LaIr2GaSn (P4/nmm, #129); DFT-r2SCAN; formation energy from the elements -0.75 eV/atom
MgSn2Cl6 (R3); r2SCAN+rVV10; formation energy from the elements -1.53 eV/atom
6H-PbI2 (P3m1, #156); r2SCAN+rVV10; formation energy from the elements -0.73 eV/atom [measured: PbI2 (P-3m1): formation enthalpy -175.5 kJ/mol, or -0.6063 eV/atom (standard enthalpy quoted from a thermochemical table)]
Ra2CdWO6 (P-3m1); r2SCANh; formation energy from the elements -2.36 eV/atom
Co2F7 (Cm, #8); r2SCAN+U; formation energy from the elements -1.82 eV/atom
SrBiMn2O6 (P21/m, #11); r2SCAN+U; formation energy from the elements -2.11 eV/atom
TaNiAl (F-43m, #216); DFT-r2SCAN; formation energy from the elements -0.38 eV/atom
La3B2N4 (Immm, #71); r2SCANh; formation energy from the elements -1.53 eV/atom